With HSE06, we obtain for Ru2PtCu2Al3 (Cmm2) an energy of formation of -0.4 eV per atom.
With PBEsol, we obtain for TlInBr2Cl (P1) a mean distance from Br to its nearest neighbour of 2.695 Å.
Calculations on HfW (P21/m) (on the lattice of TiW) with r2SCAN yield an electron-phonon coupling constant λ of 0.638 and an electrons' mean free path at 300 K of 4.794 nm.
Calculations on tantalum monoxide (R-3m) with TPSS yield a density of states within about 0.2 eV of the Fermi level of 0.431 states/eV per atom and a mean Fermi velocity of 7.745 10⁵ m/s.
With optB88-vdW, we obtain for Hf2ZrIn (P4/mmm) a lowest optical phonon at the zone centre (negative if imaginary) of 73.85 cm⁻¹.
Calculations on Ru7Co (Fm-3m) with PBEsol yield an energy of formation of 0.1 eV per atom.
Calculations on SrMgAg2Si2 (P-3m1) with PBEsol yield a volume of 20 Å³ per atom.
With LDA, we obtain for ordered Mg0.25Cd0.75S0.5Se0.5 (R3m) a mean electron mass of 0.09 electron masses.
Calculations on La6As3P (Cm) with SevenNet-0 (machine-learned potential) yield a volume of 33 Å³ per atom.
Calculations on W6RhNi (Pm-3) with HSE06 yield a density of states within about 0.2 eV of the Fermi level of 0.938 states/eV per atom.
With HSE06, we obtain for LaZrCo2 (P4/mmm) (remark: doubtful) a mean Fermi velocity of 3.934 10⁵ m/s.
Calculations on Ca2AgCuP2 (P-6m2) with r2SCAN (remark: without LO-TO splitting) yield a top optical phonon of 313 cm⁻¹.
Calculations on hcp aluminum (P6_3/mmc) with EAM (force field) (remark: without LO-TO splitting) yield a top optical phonon of 290 cm⁻¹.
Calculations on CdTlN3O6 (R3) with PBEsol yield a volume of 14 Å³ per atom. Experiment gives CdTlN3O6 (R3) a volume of 14.07 Å³/atom (diffraction).
With HSE06, we obtain for CuGeP2 (I-42d) (+1% equibiaxial strain in (001)) a volume of 19 Å³ per atom.
With HSEsol, we obtain for CaNiRuGe2 (I-4m2) a volume of 17 Å³ per atom.